Simulation summary

HfO₂ with an O vacancy on a threefold site next to Mg (Δμ(O) = −2 eV) by HSE06 (remark: Fermi level 2 eV below the conduction edge) → formation energy (E_form) 2.04 eV
ScIrSn [P6̄2m, hexagonal] by r2SCAN → cell volume per atom 18.8 Å³/atom
BiOF (bismuth oxide fluoride) [P4̄3m, cubic] by PBEsol → theoretical band-gap energy 2.83 eV; vs measured: BiOF (P4/nmm): band gap = 3.64 eV (optical gap)
CaAl₂ThO₆ [P2₁/m, monoclinic] by r2SCAN → net magnetization 0.00 μB per atom
YCuTe₂ [P3m1, trigonal] by r2SCAN+rVV10 → cell volume per atom 27.8 Å³/atom
Th3Ga4 [P-4m2] by PBE → volumetric mass density 9.47 g/cm3, decomposition energy (negative if stable) 9 meV per atom, cohesive energy 4.76 eV atom⁻¹, density of states at the Fermi level 0.69 per eV per atom
Ba2ThN2 [P-3m1], (0001) surface by r2SCAN+rVV10 → work function 3.30 eV
ErTa₃S₆ [P6₃22, hexagonal] by r2SCAN → cell volume per atom 19.7 Å³/atom
ordered Zr₀.₂Ti₀.₈C [I4/m, tetragonal] by r2SCAN → formation enthalpy -0.93 eV atom⁻¹
Y₂MgNi₂(210) surface [P4/mbm, tetragonal], NSP calculation by r2SCAN → γ_surf 1.29 J/m^2
Al-doped 4H-SiC (N_Al = 10^18.75 cm⁻³, T_growth = 2200 °C, anion share = 1) by r2SCAN → log₁₀ of the free-hole density nh in cm⁻³ 18.03, log10(compensating charge concentration [cm^-3]) 13.83, supersaturation Δμ -1.60 eV
TlInO₂Br₂ [P2/c, monoclinic] by HSE06 → theoretical minimum direct band gap 2.47 eV